Calculations on Bi4GeTe7 (P-3m1, no. 164) with PBEsol yield a volume of 32.2 Å³ per atom.
Calculations on Sr2ZnSn2OS6 (P-42_1m, no. 113) with r2SCAN0 yield a volume of 24.8 Å³ per atom.
With vdW-DF-cx, we obtain for Cs3Sb2I9 (P-3m1) a volume of 44.6 Å³ per atom. As measured, it has a volume of 46.04 Å³/atom (diffraction).
With revPBE, we obtain for europium diselenide (EuSe2) (I4/mcm, no. 140) a volume of 27.1 Å³ per atom.
Calculations on holmium orthoferrite (HoFeO3) with r2SCAN+D4 yield a volume of 11.0 Å³ per atom. Measurements on it find a volume of 11.22 Å³/atom (diffraction).
With HSE06, we obtain for zircon-type europium orthovanadate a volume of 13.9 Å³ per atom.
With MS2, we obtain for monoclinic strontium aluminate a volume of 13.7 Å³ per atom. Experimentally, it has a volume of 13.71 Å³/atom (diffraction).
With r2SCAN+rVV10, we obtain for zircon-type YAsO4 (I41/amd) a volume of 13.0 Å³ per atom. Measurements on it find a volume of 12.40 Å³/atom (diffraction).
Calculations on PbCl2-type stannous chloride with PBE0 yield a volume of 30.0 Å³ per atom. As measured, SnCl2 (Pnma) has a volume of 26.49 Å³/atom (diffraction).
Calculations on tetragonal potassium borohydride with r2SCAN yield a volume of 11.9 Å³ per atom. When it is measured, the volume is 12.01 Å³/atom (diffraction).
Calculations on sodium trititanate (Na2Ti3O7) (P2_1/m, no. 11) with B3LYP yield a volume of 12.3 Å³ per atom. In the lab, Na2Ti3O7 (P21/m) shows a volume of 12.16 Å³/atom (diffraction).
With SCAN, we obtain for niobium tin carbide MAX phase (P6_3/mmc, no. 194) a volume of 15.8 Å³ per atom.
With AM05, we obtain for rock-salt lanthanum monoselenide (Fm-3m, no. 225) a volume of 27.3 Å³ per atom. In experiments on LaSe (Fm-3m), the volume is 27.82 Å³/atom (diffraction).
With revTPSS, we obtain for strontium hexaboride (SrB6) (Pm-3m, no. 221) a volume of 10.4 Å³ per atom.
Calculations on CaF2 (Fm-3m) with rVV10 yield a volume of 13.6 Å³ per atom. When it is measured, the volume is 13.59 Å³/atom (diffraction).
Calculations on TlAgTe2 (I-4m2, no. 119) with BEEF-vdW yield a volume of 31.6 Å³ per atom. Experiment gives it a volume of 29.23 Å³/atom (diffraction).
Calculations on NbCo3 (P6_3mc, no. 186) with optB86b-vdW yield a volume of 12.1 Å³ per atom.
Calculations on NaB15 (Imma, no. 74) with r2SCAN+rVV10 yield a volume of 7.9 Å³ per atom. When it is measured, the volume is 7.92 Å³/atom (diffraction).
Calculations on claudetite (arsenic trioxide) with MACE-MPA-0 (a learned potential that was trained on PBE), at its own relaxed structure and not DFT's yield a volume of 18.5 Å³ per atom. Experimentally, it has a volume of 15.30 Å³/atom (diffraction).
Calculations on chalcopyrite ZnSiP2 (I-42d) with rev-vdW-DF2 yield a volume of 19.1 Å³ per atom.
With LAK, we obtain for YLF (LiYF4) (I4_1/a, no. 88) a volume of 12.0 Å³ per atom. In experiments on it, the volume is 11.93 Å³/atom (diffraction).
With B3LYP, we obtain for orthorhombic neodymium orthoferrite a volume of 12.2 Å³ per atom. In experiments on NdFeO3 (Pnma), the volume is 11.82 Å³/atom (293 K, diffraction).
Calculations on A15 Mo3Ga with rev-vdW-DF2 yield a volume of 15.1 Å³ per atom. Measurements on it find a volume of 15.05 Å³/atom (2 K, diffraction).
Calculations on D024 TiPd3 (P63/mmc) with HSE06 yield a volume of 14.7 Å³ per atom. Experimentally, TiPd3 (Pm-3m) has a volume of 13.94 Å³/atom (diffraction).
Calculations on orthorhombic GeS2 (Fdd2) with r2SCANh yield a volume of 27.8 Å³ per atom. Experiment gives it a volume of 24.82 Å³/atom (diffraction).
Calculations on wolframite indium tantalate with PBE+D3 yield a volume of 12.3 Å³ per atom. In the lab, InTaO4 (P2/c) shows a volume of 11.98 Å³/atom (diffraction).
Calculations on La4Cu6MnS10 (P-1, no. 2) with BEEF-vdW yield a volume of 19.9 Å³ per atom. Experimentally, it has a volume of 19.36 Å³/atom (diffraction).
Calculations on normal spinel zinc ferrite with revPBE+D3 yield a volume of 10.8 Å³ per atom. Experiment gives it a volume of 10.74 Å³/atom (diffraction).
With r2SCAN+D3, we obtain for Sr2SnSe5 (P2_12_12, no. 18) a volume of 26.9 Å³ per atom. In the lab, Sr2SnSe5 (P21212) shows a volume of 26.77 Å³/atom (293 K, diffraction).
Calculations on 1T-hafnium ditelluride (P-3m1, no. 164) with PBEsol yield a volume of 28.8 Å³ per atom.
Calculations on PbCl2-type barium bromide with PBE0 yield a volume of 34.9 Å³ per atom. Experimentally, it has a volume of 33.90 Å³/atom (diffraction).
Calculations on kagome Fe3Sn2 (R-3m, no. 166) with RPBE yield a volume of 16.8 Å³ per atom.